DFT results

Compound & Symmetry & System & Theory & Volume [Å³ per atom] & expt. \\
\hline
BaRa$_2$Sc$_3$Si$_3$H$_3$ & R3, no. 146 & - & rMS-RPBEl & 25.9 & - \\
SiS$_2$ (silicon(IV) sulfide) & Fd$\bar{3}$m, no. 227 & - & AM05 & 38.6 & SiS2 (I-42d): volume 21.34 Å³/atom (diffraction) \\
CdSn4Se5 & I4/m & at 4.5 GPa & r2SCAN & 24.7 & - \\
intermetallic V$_2$FeCo$_3$ & C2, no. 5 & +4.5% biaxial strain parallel to (001) & PBEsol & 11.6 & - \\
Rb$_2$MgZnF$_6$ (rubidium magnesium zinc fluoride) & Fm$\bar{3}$m, no. 225 & - & TPSSh & 13.9 & - \\
BaCu$_3$O$_4$ (barium copper oxide) & Cmmm, no. 65 & - & PBEsol & 14.7 & volume 14.97 Å³/atom (diffraction) \\
Cd$_4$HgS$_4$Te & Cm, no. 8 & - & MACE-MPA-0 (machine-learned potential) & 28.2 & - \\
InGaAl6Sb8 & Cm & - & HSE06 & 30.0 & - \\
C18H8N4O2 & C2/m & - & r2SCAN+D4 & 9.6 & volume 10.04 Å³/atom (296 K, diffraction) \\
intermetallic AuNiCo$_6$In$_4$ & P3m1, no. 156 & - & r2SCAN & 14.8 & - \\
Os$_3$Ge (osmium germanide) & P6$_3$/mmc, no. 194 & - & HSE06 & 14.0 & - \\
LiSe (lithium selenide) & P6$_3$/mmc, no. 194 & - & MS1 & 19.6 & - \\